ZrTaV$_{10}$ (C2/m, #12) | MACE-MPA-0 (machine-learned potential) | formation energy: 0.1 eV per atom
InNi$_2$Ga (P4/mmm, #123) | PBEsol | formation energy: -0.3 eV per atom
LiCuS (F-43m) | r2SCAN | formation energy: -0.9 eV per atom
Zn3CdSe4 (P-43m) | PBEsol | formation energy: -0.6 eV per atom
Au4Sc (I4/m) | r2SCAN | formation energy: -0.6 eV per atom; vs measured: formation enthalpy -286.5 kJ/mol (high-temperature direct synthesis calorimetry)
Li3Hg2In3Te8 (P-4) | r2SCAN | formation energy: -0.6 eV per atom
Hf$_2$TaTiN$_2$ (Amm2, #38) | HSE06 (remark: doubtful: it includes the strain energy of another functional's geometry) | formation energy: -1.2 eV per atom
famatinite Cu$_3$SbS$_4$ (I$\bar{4}$2m, #121) | r²SCAN+SOC (remark: doubtful: it includes the strain energy of another functional's geometry) | formation energy: -0.3 eV per atom; vs measured: formation enthalpy -200 kJ/mol (298 K, EMF)